Calculated properties

- orthorhombic InAl3PAs3 (Pmm2), -3% [010] uniaxial strain: r²SCAN min. optical phonon freq. at Γ (imag. as negative) 59.92 cm⁻¹, relative permittivity ε_r (electronic contribution, averaged over directions) 8.677, polarization-averaged long-wavelength refractive index 2.946
- Co2NiIn2 (R3m): PET-OMat-S (machine-learned potential) G_VRH 26.94 GPa, isotropic Young's modulus in the Voigt–Reuss–Hill (VRH) scheme 74.96 GPa, c11 196.4 GPa, c12 84.04 GPa, c13 79.27 GPa, c33 160.1 GPa
- ScZr2Al6 (P6/mmm): HISS DOS within ~0.2 eV of E_F 0.286 states/eV per atom
- hexagonal Y3ZnGa3Ge2 (P-62m): MACE-MPA-0 (machine-learned potential) volume per atom 20.7 A^3/atom
- monoclinic CsRbTlInTe2 (Pm): r²SCAN theoretical density 5.017 g cm⁻³, mean nearest-neighbor separation 3.284 Å, a 6.467 Å, b lattice parameter 4.866 Å, lattice parameter c 16.68 Å, lattice angle β of the conventional cell 90.68 deg
- cubic LiScAuIn (F-43m): DFT-LDA volume per atom 17.0 A^3/atom
- monoclinic La2Al2SeS3 (Pm): GGA-PBEsol formation energy per atom -1.48 eV/atom
- trigonal BaCaAu2Sb2 (P-3m1): PET-MAD-S 1.6 (machine-learned potential) formation energy per atom -1.01 eV/atom
- Be2STe (I-42d): GAM (remark: doubtful) average electron effective mass 0.39 m₀
- LiFeF4 (Cmmm): HSE calculated band gap 4.57 eV
- α-PbO2-type tin(IV) oxide (Pbcn): PET-OMAD-S (machine-learned potential) orientation-averaged phonon thermal conductivity at room temperature 22.17 W m-1 K-1, isotopically pure lattice thermal conductivity κ_pure at room temperature, averaged over x, y and z 22.91 W m-1 K-1 [experimental value: SnO2 (P42/mnm): thermal conductivity = 0.302 W/(cm K) (ceramic, 310.5 K, 98 wt% SnO2, bulk density 6.56 g/cm3)]
- rhombohedral Li4BaP2 (R-3m): HSE calculated minimum vertical band gap 2.093 eV
- tetragonal CuHg2GaSe4 (I-42m): GGA-PBEsol c44 28.60 GPa, Poisson's ratio ν_H in the Hill approximation 0.348, longitudinal wave speed c_L in a polycrystal 3.501 km/s, transverse elastic wave velocity in the polycrystal 1.691 km/s, θ_D from the mean sound velocity 193.7 K
- orthorhombic Sr2Y2AgAuSe2Te4 (Amm2): r²SCAN volume per atom 28.9 A^3/atom
- Zn4O3S (I-42m), at 12 GPa: r²SCAN min. optical phonon freq. at Γ (imag. as negative) 103.7 cm⁻¹, relative permittivity ε_r (electronic contribution, averaged over directions) 4.807, polarization-averaged long-wavelength refractive index 2.192
- monoclinic TiVC (P21/m): GGA-PBEsol formation energy per atom -0.58 eV/atom
- triclinic TiAgF6 (P-1), ε_biax = +1% in the (001) plane: GGA-PBEsol volume per atom 14.8 A^3/atom [experimental value: unstrained TiAgF6 (P-1): volume = 14.10 Å³/atom (diffraction)]
- Zn4SSe2Te (P-4m2): PET-MAD-S 1.6 (machine-learned potential) (remark: without LO-TO splitting) ω_max(Γ) 283 cm⁻¹
- YAgTiS4 (Imma): HISS calculated minimum vertical band gap 1.167 eV
- trigonal PbGe8Si3 (P3m1), sheared by +0.75% between the [1-100] and [11-20] axes: r²SCAN mean nearest-neighbor separation 2.444 Å, minimum first-shell distance around Si 2.397 Å, longest center-to-vertex distance in the Si coordination polyhedron 2.572 Å
- K3Ag3Sb2 (R-3m): GGA-PBEsol (remark: without LO-TO splitting) ω_max(Γ) 206 cm⁻¹
- cubic Y2Sc6O (Fm-3m): GGA-PBEsol DOS within ~0.2 eV of E_F 1.462 states/eV per atom, G_VRH 10.66 GPa, isotropic Young's modulus in the Voigt–Reuss–Hill (VRH) scheme 29.90 GPa, c11 54.26 GPa, c12 49.78 GPa, c44 25.78 GPa
- tetragonal Sc2CrAuC (P4/mmm), at p = 4 GPa: r²SCAN DOS within ~0.2 eV of E_F 0.388 states/eV per atom, spin polarization near E_F 26.51 %, largest local spin magnetic moment μ_spin 2.315 Bohr magnetons
- PbSnS2 (R-3m), +1.5% biaxial strain in the (0001) plane: MS1 volume per atom 26.1 A^3/atom